DFT results

ScMnGe in P-62m by DFT-r2SCAN -> B_0 92 GPa
Ni2PtB in Cmcm by DFT-r2SCAN -> B_0 245 GPa
YNiRh2Si2 in Imma by DFT-r2SCAN -> B_0 181 GPa
Mg2VWO6 in P1 by r2SCAN+U -> B_0 189 GPa
scheelite-type CaZnF4 by DFT-PBEsol -> B_0 74 GPa
BaSe3 in P-421m by r2SCAN+rVV10 -> B_0 37 GPa
NaBiGeTe3 in P3m1 by r2SCAN+rVV10 -> B_0 36 GPa
Zr5Sn3B in P6_3/mcm by DFT-r2SCAN -> B_0 116 GPa
Mn7Ni9 in I4/mmm by DFT-r2SCAN -> B_0 160 GPa
Nb5N6 in P6_3/mcm by DFT-r2SCAN -> B_0 288 GPa
KZn4SbO7 in P6_3mc by DFT-r2SCAN -> B_0 148 GPa
SmPtGa in Pnma by DFT-r2SCAN -> B_0 116 GPa
tetragonal rutile SnO2, spin polarisation off by DFT-r2SCAN -> B_0 206 GPa [measured: SnO2 (P42/mnm): bulk modulus 212.3 GPa (single crystal, 298 K, ultrasonic pulse superposition)]
As2TeSe2 in C2/m by DFT-r2SCAN -> B_0 18 GPa
Sr2Ta2O7 in C2/m by DFT-r2SCAN -> B_0 89 GPa
Re2N in P63/mmc by DFT-PBEsol -> B_0 425 GPa [measured: bulk modulus 401 GPa (powder, experimental bulk modulus from cited work)]
VP2O6 in C2/c by r2SCAN+U -> B_0 89 GPa
Ac2S3 in R-3c by DFT-r2SCAN -> B_0 53 GPa
TiV2O4 in Fd-3m by r2SCAN+U -> B_0 181 GPa
Mg2ZnS3 in Cmc2_1 by DFT-r2SCAN -> B_0 65 GPa
Sc3Ir2 in P-3m1 by r2SCAN+rVV10 -> B_0 131 GPa
coloradoite (HgTe) by DFT-r2SCAN -> B_0 40 GPa [measured: bulk modulus 43 GPa (zincblende)]
LiLa3Se4 in Cmmm by r2SCAN+rVV10 -> B_0 60 GPa
Ra3RuO7 in P4/mbm by DFT-r2SCAN -> B_0 77 GPa
Sc2GaP in Cmcm by DFT-r2SCAN -> B_0 88 GPa
Ge2Se in Cmcm by r2SCAN+D4 -> B_0 35 GPa
NdNi2Si2 in I4/mmm by r2SCAN+rVV10 -> B_0 140 GPa
TaNb2B6 in P6/mmm by r2SCAN+rVV10 -> B_0 306 GPa
DyScSb in P4/nmm by DFT-r2SCAN -> B_0 75 GPa
Ag2Mg2F7 in Fd-3m by DFT-r2SCAN -> B_0 97 GPa
cubic perovskite RbZnF3 in Pm-3m by DFT-r2SCAN -> B_0 83 GPa
AgCuCdSiSe4 in I-4 by DFT-r2SCAN -> B_0 61 GPa